## Al2CO (No. 166), at 3 GPa
PET-OMAD-S+D3(BJ) (machine-learned potential) results
mean phonon thermal conductivity κ_ph at a temperature of 300 K: 22.34 W/(m·K)
in-plane (⊥ c) lattice thermal conductivity at 300 K: 24.02 W/(m·K)
phonon thermal conductivity along the c-axis at 300 K: 18.95 W/(m·K)
orientation-averaged phonon thermal conductivity at 300 K for isotopically pure material: 22.36 W/(m·K)

## Nowotny–Juza AsLiMg
r²SCAN results
mean phonon thermal conductivity κ_ph at a temperature of 300 K: 11.18 W/(m·K)
orientation-averaged phonon thermal conductivity at 300 K for isotopically pure material: 11.46 W/(m·K)

## O8Si2TiZr (No. 71)
PET-OMAD-S (machine-learned potential) results
mean phonon thermal conductivity κ_ph at a temperature of 300 K: 9.004 W/(m·K)
orientation-averaged phonon thermal conductivity at 300 K for isotopically pure material: 9.067 W/(m·K)

## Mg2N2Sr (No. 164)
GGA-PBEsol results
mean phonon thermal conductivity κ_ph at a temperature of 300 K: 10.28 W/(m·K)
in-plane (⊥ c) lattice thermal conductivity at 300 K: 11.62 W/(m·K)
phonon thermal conductivity along the c-axis at 300 K: 7.616 W/(m·K)
orientation-averaged phonon thermal conductivity at 300 K for isotopically pure material: 10.44 W/(m·K)

## BN (F-43m), -1.5% uniaxial strain along [111]
PET-OMat-S+D3(BJ) (machine-learned potential) results
mean phonon thermal conductivity κ_ph at a temperature of 300 K: 856.2 W/(m·K)
in-plane (⊥ c) lattice thermal conductivity at 300 K: 836.1 W/(m·K)
phonon thermal conductivity along the c-axis at 300 K: 896.4 W/(m·K)
orientation-averaged phonon thermal conductivity at 300 K for isotopically pure material: 1736 W/(m·K)
expt.: unstrained BN (cubic, F-43m): thermal conductivity 6 W/(cm K) (polycrystal), thermal conductivity 740 W/(m K) (296 K); unstrained BN (zincblende, F-43m): thermal conductivity 7.4 W/(cm K)

## B3InN4 (No. 215), at 12 GPa
PET-OMat-S (machine-learned potential) results
mean phonon thermal conductivity κ_ph at a temperature of 300 K: 16.45 W/(m·K)
orientation-averaged phonon thermal conductivity at 300 K for isotopically pure material: 16.61 W/(m·K)

## NaBaSb (F-43m)
r²SCAN results
mean phonon thermal conductivity κ_ph at a temperature of 300 K: 1.595 W/(m·K)
orientation-averaged phonon thermal conductivity at 300 K for isotopically pure material: 1.599 W/(m·K)

## O4SnZr (No. 65), 1 + 1 superlattice
r²SCAN results
mean phonon thermal conductivity κ_ph at a temperature of 300 K: 29.10 W/(m·K)
orientation-averaged phonon thermal conductivity at 300 K for isotopically pure material: 29.91 W/(m·K)

## Al3BP4 (No. 186)
PET-OMat-S (machine-learned potential) results
mean phonon thermal conductivity κ_ph at a temperature of 300 K: 56.47 W/(m·K)
in-plane (⊥ c) lattice thermal conductivity at 300 K: 53.35 W/(m·K)
phonon thermal conductivity along the c-axis at 300 K: 62.70 W/(m·K)
orientation-averaged phonon thermal conductivity at 300 K for isotopically pure material: 56.62 W/(m·K)

## β-Ga2O3
PET-MAD-S 1.6 (machine-learned potential) results
mean phonon thermal conductivity κ_ph at a temperature of 300 K: 17.22 W/(m·K)
orientation-averaged phonon thermal conductivity at 300 K for isotopically pure material: 17.40 W/(m·K)
expt.: thermal conductivity 21 W/(m K) (β)

## AlBN2 (No. 160), at 5 GPa
PET-MAD-S 1.6 (machine-learned potential) results
mean phonon thermal conductivity κ_ph at a temperature of 300 K: 64.06 W/(m·K)
in-plane (⊥ c) lattice thermal conductivity at 300 K: 71.70 W/(m·K)
phonon thermal conductivity along the c-axis at 300 K: 48.78 W/(m·K)
orientation-averaged phonon thermal conductivity at 300 K for isotopically pure material: 65.41 W/(m·K)

## HfSiO4 (P4/nbm)
r²SCAN results
remark: doubtful: two programs disagree under PBEsol
mean phonon thermal conductivity κ_ph at a temperature of 300 K: 15.10 W/(m·K)
in-plane (⊥ c) lattice thermal conductivity at 300 K: 13.29 W/(m·K)
phonon thermal conductivity along the c-axis at 300 K: 18.73 W/(m·K)
orientation-averaged phonon thermal conductivity at 300 K for isotopically pure material: 15.25 W/(m·K)
expt.: HfSiO4 (I41/amd): thermal conductivity 11 W/(m K) (polycrystal, 295 K), thermal conductivity 13.3 W/(m K) (polycrystal, 97.6% dense, 303 K, laser flash and hot disk)